Calculated properties

mBEEF gives Mn2HgC [R-3m] a computed band gap of 0.00 eV.
PBEsol+DMFT predicts that FeRh4Si2 [R-3m] has a largest lasting moment of a d shell in the paramagnet of 2.798 μB and a largest instantaneous moment of a d shell of 2.954 μB.
optB86b-vdW predicts that PdAu2Zn5 [I4/mmm] (at 8 GPa) has a density of states within about 0.2 eV of the Fermi level of 0.210 states/eV per atom.
TPSS gives Sc2PSe [Pmmn] (on the lattice of Sc2AsSe) a density of states within about 0.2 eV of the Fermi level of 0.361 states/eV per atom.
r2SCAN meta-GGA gives Zn4S2SeTe [R3m] a density of states within about 0.2 eV of the Fermi level of 0.154 states/eV per atom.
DFT (PBEsol) predicts that Sr2Cu3O5 [Immm] (-2.25% equibiaxial strain in (001), other strain components zero) has a density of states within about 0.2 eV of the Fermi level of 0.454 states/eV per atom and a mean in-plane stress, positive in tension of -7.473 GPa.
MACE-MPA-0 (machine-learned potential) predicts that Sr12Ag2AlIn [Cmmm] has a volume of 43.0 Å³/atom.
HSE06 hybrid DFT gives CoPd2 [Cmcm] (moments alternating up-down-up-down) a density of states within about 0.4 eV of the Fermi level of 0.293 states/eV per atom and a largest spin moment on one atom of 2.557 μB.
optPBE-vdW predicts that Pd2B [Pnnm] (under an applied pressure of 4 GPa) has a density of states within about 0.2 eV of the Fermi level of 0.280 states/eV per atom.
r2SCAN meta-GGA predicts that Zr4N5 [I4/m] (-0.8% biaxial strain in the (001) plane) has a strain normal to the (001) plane of 0.596 %.
MACE-MPA-0 (machine-learned potential) predicts that Zr4CrAlN2 [P-6m2] has a lowest optical phonon at the zone centre (negative if imaginary) of 52.31 cm⁻¹.
DFT (PBEsol) predicts that HgZn3SeTe3 [Amm2] has a lowest optical phonon at the zone centre (negative if imaginary) of 18.21 cm⁻¹.
SevenNet-l3i5 (machine-learned potential) predicts that TiNi7 [P-6m2] has a formation energy of -0.27 eV/atom.
r2SCAN meta-GGA gives Ti8Ir [I4/mmm] a volume of 16.5 Å³/atom.
mBEEF gives cubic Laves phase ZrFe2 a formation energy of -0.26 eV/atom. Experiment gives it a formation enthalpy of -75 kJ/mol (give or take 0.021, at 298 K, from a review of thermodynamic studies).
r2SCAN+rVV10 gives CoTeCl [C2/m] a volume of 21.4 Å³/atom.
PET-OMat-S (machine-learned potential) predicts that Ti3NbAl2 [P4/mmm] has a formation energy of -0.27 eV/atom.
HSE06 hybrid DFT gives K2Zn2STeSe [Cm] a computed smallest direct gap of 2.667 eV.
r2SCAN+SOC gives TiRhP [Pnma] (constrained to the ZrRhP lattice) a density of states within about 0.4 eV of the Fermi level of 0.437 states/eV per atom.
r2SCAN meta-GGA predicts that Fe6Al2SnPb3 [Imm2] (under an applied pressure of 9 GPa) has a lattice constant a of 5.087 Å, a lattice constant b of 8.996 Å, a lattice constant c of 8.806 Å, a density of 9.308 g/cm³, a mean distance to the nearest neighbour of 2.572 Å and a mean distance from the Al site to its 6 nearest neighbours of 2.543 Å.
DFT (PBEsol) gives InGaSTe [Ima2] (under an applied pressure of 6 GPa) a volume of 22.0 Å³/atom.
DFT (PBEsol) gives HfIrAg [Cmcm] (remark: without LO-TO splitting) a highest zone-center phonon frequency of 243 cm-1.
MVS predicts that Nb3WFe2 [P4/mmm] (AFM, alternating (110) planes) has a density of states within about 0.4 eV of the Fermi level of 1.031 states/eV per atom and a largest spin moment on one atom of 2.429 μB.
r2SCAN+D3(BJ) predicts that MoW3S8 [Imm2] (-1.5% strain along [100], no Poisson relaxation) has a computed band gap of 1.08 eV. Measurements on Mo0.25W0.75S2 (alloy, P63/mmc) find an optical gap of 1.9 eV (1 layer, reflectance contrast at room temperature).